Calculated properties

Our DFT code (PBEsol) predicts that TiN: the TiN(001) surface with 1 N, 1 O and 2 H added, structure cc9ded has an energy referenced to the starting point of -0.43 eV.

r2SCAN meta-GGA predicts that the (0001) surface of gallium aluminum boride (GaAl2B3) (space group P-3m1, trigonal) has a H2 dissociation barrier starting from the gas-phase molecule at the r2SCAN level of 0.96 eV and a H2 dissociation TS energy (r2SCAN) of 0.96 eV.

VASP (PBEsol) predicts that Nb-doped MoS2 (10^17 cm⁻³) grown at 700 °C with an anion share of 0.6 has a log₁₀ of the valence-band hole concentration in cm⁻³ of 16.86 and a thermodynamic supersaturation of -1.18 eV.

DFT (PBE) predicts that the (100) surface of intermetallic CeTh3 (space group Pm-3m, cubic) has a γ_surf of 1.14 J/m^2.

r2SCAN meta-GGA gives the (001) surface of intermetallic Er3Pt2 (space group I4/mcm, tetragonal) a γ_surf of 1.16 J/m^2.

r2SCAN meta-GGA predicts that rubidium lead uranium oxide (Rb4PbU3O12) (space group Im-3m, cubic) has an E_f of -2.81 eV per atom.

r2SCAN meta-GGA predicts that the (112) surface of ThIr2Si2 (space group I4/mmm) has a γ_surf of 1.84 J/m^2.

r²SCAN, for its lowest face predicts that magnesium platinum tin silicide (Mg2Pt2SnSi) (space group P21/m, monoclinic) has a surface energy of 0.82 J/m^2 and a work function Φ of 3.76 eV.

HSE (32% exact exchange) predicts that the C dopant in Al12Ga36N48 under an applied strain of +1% has an E − E(unstrained binaries) of 2 meV per cation.

r2SCAN meta-GGA predicts that scandium copper germanide (Sc3Cu4Ge4) (space group Immm, orthorhombic) has a theoretical density of 6.53 g/cm^3, an energy relative to the most stable decomposition products of -39 meV per atom, an E_coh of 4.54 eV per atom and a density of states at the Fermi level of 0.20 per eV per atom.

DFT (PBE) predicts that the F-Si(O)-S-Si-H dimer structure at +1% strain has an E_strain + E_steric of 0.72 eV per dimer and an ionization energy of 5.78 eV.

r2SCAN meta-GGA predicts that TaMnSb (space group F-43m) has an E_f of -0.04 eV per atom.

r2SCAN meta-GGA predicts that Li2TeO4 (space group P21/c, monoclinic) has a mean atomic volume of 10.4 Å³ per atom. Measurements on Li2TeO4 (P4122) find a volume of 10.82 Å³/atom (diffraction).

DFT-LDA predicts that thorium ruthenium antimonide (Th3RuSb3) (space group I-4m2, tetragonal) has a computed bandgap of 0.00 eV.

r²SCAN+rVV10 predicts that intermetallic PdTlPbBi (space group Cmc21, orthorhombic) (non-spin-polarized) has a mean atomic volume of 25.9 Å³ per atom.

r2SCAN meta-GGA gives the (100) surface of intermetallic ZrIr4PtAl2 (space group P4/mmm, tetragonal) a γ_surf of 2.63 J/m^2.

the RPA on formation and cohesion (on PBEsol's orbitals) predicts that Co2AlSi2 (space group P-3m1) has a RPA cohesive energy of 4.52 eV per atom.

PBE segregation energy in McLean's isotherm gives Ni-doped Al (0.11% Ni, grain size d = 200 nm, Σ5(310) GBs) a solute concentration in the grain interior of 0.046 at%.

r2SCAN meta-GGA gives ruthenium gallium aluminum silicide (Ru4Ga2Al2Si) (space group I4/mmm, tetragonal) an E_f of -0.59 eV per atom.

r²SCAN+rVV10 predicts that the (0001) surface of rubidium yttrium sulfide (RbYS2) (space group P-3m1, trigonal) has a γ_surf of 0.64 J/m^2.

r²SCAN+rVV10 gives Tl2SiSe3 (space group P-1, triclinic) a net magnetization of 0.00 μ_B/atom.

a learned potential, on a structure that the potential relaxed and DFT didn't predicts that Au2NbSbTe4 (space group I4/mcm) has a volume of the MLFF-optimized structure without DFT optimization of 24.83 Å³ per atom, a ΔE_f with both energy and relaxation from an ML potential instead of DFT of -0.080 eV per atom and a ML-potential decomposition energy (negative if stable, structure relaxed by the potential and not by DFT) of 186 meV per atom.

r2SCAN meta-GGA predicts that barium strontium cadmium fluoride (BaSrCdF6) (space group P3m1, trigonal) has a theoretical density of 5.12 g/cm^3, an energy relative to the most stable decomposition products of 46 meV per atom and an E_coh of 4.72 eV per atom.

DFT-LDA predicts that Heusler YbPd2Pb has an E_f of -0.62 eV per atom.

r2SCAN meta-GGA gives Rb2TiF6 (space group P-3m1) a theoretical density of 3.83 g/cm^3, an energy relative to the most stable decomposition products of -56 meV per atom and an E_coh of 4.80 eV per atom. Experimentally, Rb2TiF6 (P-3m1) has a density of 3.6 g/cm³.

Our DFT code (r²SCAN) predicts that c-GaN:Mg ([Mg] = 10^16 cm⁻³, growth temperature 850 °C, anion share 0.88) has an E_F at room temperature of 0.239 eV and a thermal ionisation energy of the acceptor of 0.127 eV.

r²SCAN+rVV10 predicts that Tl(BF4)F2 (space group P21, monoclinic) has an E_f of -2.54 eV per atom.

r²SCAN+rVV10 predicts that CsSb4O6I (space group P6/mmm) has a theoretical density of 5.04 g/cm^3, an energy relative to the most stable decomposition products of 36 meV per atom and an E_coh of 4.01 eV per atom.

r2SCAN meta-GGA predicts that intermetallic Pd2In3Sn (space group C2/m, monoclinic) has a theoretical density of 8.80 g/cm^3, an energy relative to the most stable decomposition products of 18 meV per atom, an E_coh of 3.54 eV per atom and a density of states at the Fermi level of 0.33 per eV per atom.

r2SCAN meta-GGA gives cesium barium hydride (Cs2BaH4) (space group I-42d, tetragonal) a net magnetization of 0.00 μ_B/atom.

r²SCAN+U predicts that lanthanum nickel oxide (La2NiO4) (space group Immm, orthorhombic) has a computed minimum direct band gap of 1.89 eV.

r2SCAN meta-GGA gives iridium silicide (IrSi2) (space group C2/m, monoclinic) a mean atomic volume of 14.8 Å³ per atom.